Calculated properties

* RuRh in P4/nmm: SevenNet-0 (machine-learned potential) cell volume per atom 14.3 Å³/atom
* Ca<sub>3</sub>La<sub>2</sub> in C2/m, No. 12: DFT-HSE06 cell volume per atom 41.8 Å³/atom
* CrFeCoSi in F-43m: MACE-MPA-0 (machine-learned potential) cell volume per atom 10.9 Å³/atom
* SrO in Pm-3m: DFT-PBEsol cell volume per atom 14.6 Å³/atom; vs experimental value: SrO (Fm-3m): volume = 17.19 Å³/atom (298 K, diffraction)
* PbGeSi<sub>4</sub> in Cm, No. 8: PET-OMat-S (machine-learned potential) cell volume per atom 23.8 Å³/atom
* Fe<sub>2</sub>PtPd in P4/mmm, No. 123: SevenNet-l3i5 (machine-learned potential) cell volume per atom 14.0 Å³/atom
* Nb<sub>3</sub>N in R-3c, No. 167: DFT-r2SCAN cell volume per atom 14.9 Å³/atom
* MnPt<sub>3</sub>Ga<sub>2</sub> in P-3m1, No. 164: DFT-HSE06 (remark: not the ground state) cell volume per atom 15.1 Å³/atom
* K in Im-3m, No. 229, +2% biaxial strain in the (001) plane: r²SCAN+rVV10 cell volume per atom 75.5 Å³/atom; vs experimental value: unstrained K (Im-3m): volume = 71.77 Å³/atom (66 K, diffraction)
* ordered Ga<sub>0.625</sub>Al<sub>0.375</sub>As in R3m, No. 160: DFT-PBEsol cell volume per atom 22.7 Å³/atom
* InB<sub>4</sub>N<sub>3</sub>P<sub>2</sub> in Cm, No. 8: DFT (LDA) cell volume per atom 9.7 Å³/atom
* Ti3Se5S in P31m: r²SCAN+D3(BJ) cell volume per atom 21.4 Å³/atom
* MoCuFeAl in P4mm, No. 99: DFT-r2SCAN cell volume per atom 12.6 Å³/atom
* Ti2CuAl5 in Cmmm: PET-MAD-S 1.6 (machine-learned potential) cell volume per atom 14.8 Å³/atom
* rhombohedral TlSnI3 in R-3: PET-OMat-S (machine-learned potential) cell volume per atom 47.6 Å³/atom
* beta-Y<sub>2</sub>Si<sub>2</sub>O<sub>7</sub>: DFT (LDA) cell volume per atom 12.6 Å³/atom; vs experimental value: volume = 12.91 Å³/atom (100 K, diffraction)
* Sb2O2Te in I4/mmm: r²SCAN+D3(BJ)-ATM cell volume per atom 18.4 Å³/atom
* HfMnAu<sub>4</sub> in P4/mmm, No. 123, at 8 GPa: DFT-HSE06 cell volume per atom 17.0 Å³/atom
* PoO<sub>2</sub> in Fm-3m, No. 225, +2% biaxial strain in the (001) plane: DFT-PBEsol cell volume per atom 13.9 Å³/atom; vs experimental value: unstrained PoO2 (Fm-3m): volume = 15.33 Å³/atom (diffraction)
* VRuTaO6 in P42nm: DFT-r2SCAN (remark: doubtful) cell volume per atom 10.7 Å³/atom
* Rb<sub>2</sub>LiScF<sub>6</sub> in Fm-3m, No. 225: DFT-HSE06 cell volume per atom 14.7 Å³/atom
* PdPt2Te3Se3 in R3: vdW-DF3-opt2 cell volume per atom 22.5 Å³/atom
* monoclinic Ga<sub>2</sub>O<sub>3</sub>, at 5 GPa: PET-OMat-S (machine-learned potential) cell volume per atom 10.7 Å³/atom; vs experimental value: Ga2O3 (C2/m) at ambient pressure: volume = 10.44 Å³/atom (273 K, diffraction)
* δ-Pd<sub>2</sub>Al<sub>3</sub>, +1% biaxial strain in the (11-20) plane: EAM (force field) cell volume per atom 17.4 Å³/atom
* Se in C2/m, No. 12, at 1 GPa: rVV10 cell volume per atom 27.3 Å³/atom; vs experimental value: Se (P21/c) at ambient pressure: volume = 28.47 Å³/atom (173 K, diffraction)
* Ta2Ti2CN in P3m1: DFT-r2SCAN cell volume per atom 13.2 Å³/atom
* Ba<sub>2</sub>CrSbO<sub>6</sub> in Fm-3m, No. 225: DFT-PBEsol cell volume per atom 12.9 Å³/atom
* HfTiIn in P4/nmm, No. 129: DFT-r2SCAN cell volume per atom 21.4 Å³/atom
* Ba<sub>3</sub>PtAu<sub>2</sub>As<sub>3</sub> in R32, No. 155: DFT-HSE06 cell volume per atom 27.1 Å³/atom
* ordered In<sub>0.2</sub>Ga<sub>0.6</sub>Al<sub>0.2</sub>P in Cm, No. 8: PET-OMat-S (machine-learned potential) cell volume per atom 21.9 Å³/atom
* CaInAlCl<sub>5</sub>F in P1, No. 1: DFT-PBEsol cell volume per atom 25.4 Å³/atom
* LiCu2VS3Se in Cm: AM05 cell volume per atom 21.8 Å³/atom